Simulation summary

Calculations on rock salt NZr (Fm3̄m, No. 225) ([110], [001] shear strain component = +1.5%) with GGA-PBE yield a near-Fermi-level density of states (DOS, window half-width ≈ 0.2 eV) of 0.340 states/eV per atom, a mean Fermi speed of 9.923 10⁵ m/s, a ħω_p (directional average) of 8.667 eV, a product of resistivity and electron mean free path, averaged over directions of 6.709 10⁻¹⁶ Ω m², a strain energy Es of 1.023 meV/atom and a stress in shear of 1.816 GPa. When NZr (Fm-3m) is measured, the plasma energy is 7.66 eV (film, 295 K, Drude-Lorentz fit to published optical spectra). Calculations on Al₃CuIr (P3m1, No. 156) with GGA-PBE yield a near-Fermi-level density of states (DOS, window half-width ≈ 0.2 eV) of 0.203 states/eV per atom. Calculations on Ru₃Ta₂Ti (P4/mmm, No. 123) with r2SCAN+rVV10 yield a near-Fermi-level density of states (DOS, window half-width ≈ 0.2 eV) of 0.875 states/eV per atom. With LDA, we obtain for rock salt LaP (under 8 GPa pressure) (remark: doubtful) a near-Fermi-level density of states (DOS, window half-width ≈ 0.2 eV) of 0.142 states/eV per atom. With PBE+D3(BJ), we obtain for SrSi (Cmcm) a near-Fermi-level density of states (DOS, window half-width ≈ 0.2 eV) of 0.375 states/eV per atom and a mean Fermi speed of 3.563 10⁵ m/s. With r²SCAN, we obtain for AlCu₂Ni (F4̄3m, No. 216) a near-Fermi-level density of states (DOS, window half-width ≈ 0.2 eV) of 0.376 states/eV per atom and a mean Fermi speed of 8.601 10⁵ m/s. Calculations on Al₃Ti (P4/mmm, No. 123) (constrained to the CoAl₃ lattice) with GGA-PBEsol yield a near-Fermi-level density of states (DOS, window half-width ≈ 0.2 eV) of 0.720 states/eV per atom. With LDA, we obtain for ordered W₀.₅Mo₀.₅ (P4/nmm, No. 129) a near-Fermi-level density of states (DOS, window half-width ≈ 0.2 eV) of 0.521 states/eV per atom and a mean Fermi speed of 5.213 10⁵ m/s. Calculations on AgAl₄ (I4/mmm, No. 139) with WC yield a near-Fermi-level density of states (DOS, window half-width ≈ 0.2 eV) of 0.331 states/eV per atom. Calculations on CsCl-type LaZn (Pm-3m) with LDA (VWN) yield a near-Fermi-level density of states (DOS, window half-width ≈ 0.2 eV) of 1.074 states/eV per atom and a mean Fermi speed of 3.978 10⁵ m/s. Calculations on Ru₂Si₂Y (I4/mmm, No. 139) with GGA-PBEsol yield a near-Fermi-level density of states (DOS, window half-width ≈ 0.2 eV) of 0.510 states/eV per atom, a modulus of rigidity (Hill average) of 83.03 GPa, a Hill-averaged Young's modulus of 213.1 GPa, a C11 of 275.0 GPa, a C12 of 120.2 GPa and a C13 of 111.8 GPa. With GGA-PBE, we obtain for AsAlNSb (R3m) (on the lattice of InAlNSb) a near-Fermi-level density of states (DOS, window half-width ≈ 0.2 eV) of 0.443 states/eV per atom. With GGA-PBE, we obtain for ordered Ta₀.₅Nb₀.₅C (P6̄m2, No. 187) a near-Fermi-level density of states (DOS, window half-width ≈ 0.2 eV) of 0.450 states/eV per atom and a mean Fermi speed of 5.910 10⁵ m/s. With r²SCAN, we obtain for HfSiW (P3m1, No. 156) a near-Fermi-level density of states (DOS, window half-width ≈ 0.2 eV) of 0.428 states/eV per atom, a mean Fermi speed of 3.430 10⁵ m/s, a modulus of rigidity (Hill average) of 33.57 GPa, a Hill-averaged Young's modulus of 94.18 GPa, a C11 of 205.8 GPa and a C12 of 119.2 GPa. With LDA, we obtain for rutile O₂Rh a near-Fermi-level density of states (DOS, window half-width ≈ 0.2 eV) of 0.565 states/eV per atom. With GGA-PBE, we obtain for Li (Im3̄m, No. 229) (-1.5% equibiaxial strain in (111)) a near-Fermi-level density of states (DOS, window half-width ≈ 0.2 eV) of 0.479 states/eV per atom, a mean Fermi speed of 8.349 10⁵ m/s, a ħω_p (directional average) of 6.771 eV, a Drude ħω_p (ab-plane component) of 6.800 eV, a c-axis Drude plasma frequency of 6.712 eV and a product of resistivity and electron mean free path, averaged over directions of 9.278 10⁻¹⁶ Ω m². In the lab, unstrained Li (Im-3m) shows a plasma energy of 6.4 eV (by fitting optical data) and a plasma energy of 6.4 eV (Drude fit to optical data).